formula, symmetry, system, functional, remark, top optical phonon [cm⁻¹], measured
LiCaAlP2, #47, -, DFT (LDA), without LO-TO splitting, 488, -
Ge3S2Se, #164, -, AM05, without LO-TO splitting, 252, -
CuAu-ordered Ga2PAs, #115, -, DFT-r2SCAN, without LO-TO splitting, 357, -
rock-salt ZrC, Fm-3m, at 15 GPa, DFT-PBEsol, without LO-TO splitting, 491, "ZrC (Fm-3m) at ambient pressure: zone-centre TO phonon 13 THz (zone-centre optical mode, TO and LO not distinguished)"
Mn3Ga, #223, -, SevenNet-l3i5 (machine-learned potential), not the ground state; without LO-TO splitting, 327, -
Sr2AlBiO6, P4/mmm, -, MACE-MPA-0 (machine-learned potential), without LO-TO splitting, 725, -
LiSbO2, #166, -, MACE-MPA-0 (machine-learned potential), without LO-TO splitting, 378, -
LiCaAlSb2, #47, -, PET-OMat-S (machine-learned potential), without LO-TO splitting, 339, -
barium sulfide (BaS), #194, -, DFT-PBE, without LO-TO splitting, 236, BaS (Fm-3m): highest zone-centre phonon 150 cm⁻¹ (infrared reflection TO mode)
HfZrTi2Se8, P422, -, DFT-PBEsol, without LO-TO splitting, 291, -
Sn2SSe, #31, -, DFT (LDA), without LO-TO splitting, 248, -
Ga2Al3BN6, #8, -, PET-MAD-S 1.6 (machine-learned potential), without LO-TO splitting, 894, -
Mo2SSe2Te, #156, at 6 GPa, PBE+D3(BJ), without LO-TO splitting, 440, -
SnSi2O6, #15, "+1% biaxial strain in the (100) plane, other dimensions held", DFT-PBEsol, without LO-TO splitting, 1077, -
3R-MoTe2, R3m, -, optB88-vdW, without LO-TO splitting, 274, MoTe2 (P63/mmc): highest zone-centre phonon 290 cm⁻¹ (micro-Raman)
Ni3Sb, #221, -, DFT (LDA), without LO-TO splitting, 261, -